## calcium lanthanum sulfide CaLa2S4 (I-42d, no. 122), -2% equibiaxial strain in (001)
SevenNet-0 (machine-learned potential) results
volume: 22.9 Å³ per atom

## sodium tungsten oxide Na2WO4 (Fd-3m, no. 227), ε_[111] = -1.5%, uniaxial
CHGNet 0.3.0 (machine-learned potential) results
volume: 14.3 Å³ per atom
measured: unstrained Na2WO4 (Fd-3m): volume = 13.59 Å³/atom (298 K, diffraction)